La3YSc4O12 in Pm by HSE06 -> theoretical lowest direct bandgap 5.96 eV, theoretical band gap including spin-orbit coupling 5.93 eV, ρ 5.60 g cm⁻³, energy relative to competing phases 16 meV atom⁻¹
CuPt-ordered GaAlAs2 by r2SCAN -> theoretical lowest direct bandgap 1.34 eV
CaSnGeO5 in C2/c by HSE06 -> theoretical lowest direct bandgap 4.53 eV, theoretical band gap including spin-orbit coupling 4.53 eV
wurtzite MgTe in P63mc by HSE06 -> theoretical lowest direct bandgap 3.30 eV, theoretical band gap including spin-orbit coupling 3.02 eV, ρ 3.73 g cm⁻³, energy relative to competing phases -506 meV atom⁻¹ [experiment: band gap 3.49 eV (β, wurtzite, direct), density 3.85 g/cm³ (wurtzite)]
CuHgSeCl in Pbam by HSE06 -> theoretical lowest direct bandgap 1.57 eV, theoretical band gap including spin-orbit coupling 1.58 eV
BaBrCl (barium bromochloride) in P4/nmm by HSE06 -> theoretical lowest direct bandgap 5.41 eV
Cs3Zr2I9 in P63/mmc by HSE06 -> theoretical lowest direct bandgap 1.35 eV, theoretical band gap including spin-orbit coupling 1.13 eV
Cs2(NO2)(NO3) in Ima2 by HSE06 -> theoretical lowest direct bandgap 4.34 eV, theoretical band gap including spin-orbit coupling 4.25 eV
BiAsS3 in Pnma by r2SCAN -> theoretical lowest direct bandgap 1.16 eV
AgTa2F12 in P-1 by HSE06 -> theoretical lowest direct bandgap 3.24 eV, theoretical band gap including spin-orbit coupling 3.22 eV
okayamalite (Ca2SiB2O7) by HSE06 -> theoretical lowest direct bandgap 7.86 eV
In2SnSe4 in C2/m by HSE06 -> theoretical lowest direct bandgap 0.83 eV
Ca5Al2Sb6 in Pbam by HSE06 -> theoretical lowest direct bandgap 0.63 eV, theoretical band gap including spin-orbit coupling 0.55 eV [experiment: band gap 0.5 eV, optical gap 0.65 eV (Ca5Ga2As6 type, optical absorption)]
Ba3SrSb2O9 in P-1 by HSE06 -> theoretical lowest direct bandgap 5.24 eV, theoretical band gap including spin-orbit coupling 5.13 eV
spinel nickel germanate by HSE06 -> theoretical lowest direct bandgap 3.88 eV, theoretical band gap including spin-orbit coupling 3.87 eV
AgGaI4 in I-4 by HSE06 -> theoretical lowest direct bandgap 3.34 eV
Zn5In2Te8 in I-4m2 by HSE06 -> theoretical lowest direct bandgap 1.48 eV
beta-Ga2O3 in C2/m by HSE06 -> theoretical lowest direct bandgap 4.17 eV, ρ 5.91 g cm⁻³, energy relative to competing phases -315 meV atom⁻¹ [experiment: smallest direct gap 4.9 eV (β, ARPES), density 5.88 g/cm³ (beta)]
CaBeO2 in P212121 by HSE06 -> theoretical lowest direct bandgap 7.17 eV, ρ 3.34 g cm⁻³
Ag2HgGeTe4 in I-4 by HSE06+D3 -> theoretical lowest direct bandgap 0.69 eV, ρ 6.77 g cm⁻³, energy relative to competing phases 27 meV atom⁻¹
NaAu(SeO3)2 in P-1 by HSE06 -> theoretical lowest direct bandgap 3.84 eV, theoretical band gap including spin-orbit coupling 3.66 eV, ρ 4.10 g cm⁻³, energy relative to competing phases 21 meV atom⁻¹
Ag2BiO3 in Pnn2 by HSE06 -> theoretical lowest direct bandgap 1.58 eV [experiment: band gap 1.25 eV (orthorhombic Pnn2, ceramic, spectroscopic ellipsometry)]
ScAsTe in Pnma by r²SCANh -> theoretical lowest direct bandgap 0.63 eV, theoretical band gap including spin-orbit coupling 0.53 eV, ρ 6.11 g cm⁻³, energy relative to competing phases 66 meV atom⁻¹
SrAgAs in P63/mmc by r2SCAN -> theoretical lowest direct bandgap 0.10 eV
Nd2W3O12 (neodymium tungstate) in Pbcn by HSE06 (remark: 4f levels left out) -> theoretical lowest direct bandgap 6.16 eV, theoretical band gap including spin-orbit coupling 6.07 eV
Ta3N5 (tantalum(V) nitride) in Cmcm by HSE06 -> theoretical lowest direct bandgap 2.48 eV, theoretical band gap including spin-orbit coupling 2.28 eV
K2AgBiCl6 in Fm-3m by HSE06 -> theoretical lowest direct bandgap 3.83 eV
layered perovskite K2MgF4 by HSE06 -> theoretical lowest direct bandgap 8.99 eV
CsDyW2O8 in P2/c by HSE06 (remark: 4f levels left out) -> theoretical lowest direct bandgap 5.34 eV, theoretical band gap including spin-orbit coupling 5.26 eV
BaCdS2 in Pnma by HSE06 -> theoretical lowest direct bandgap 2.66 eV, theoretical band gap including spin-orbit coupling 2.66 eV
CuGaTeSe in I212121 by HSE06 -> theoretical lowest direct bandgap 1.23 eV, theoretical band gap including spin-orbit coupling 1.05 eV [experiment: CuGaTeSe (I-42d): band gap 1.5 eV (film, optical transmittance and reflectance)]
InSnTe in R-3m by HSE06 -> theoretical lowest direct bandgap 0.36 eV, theoretical band gap including spin-orbit coupling 0.22 eV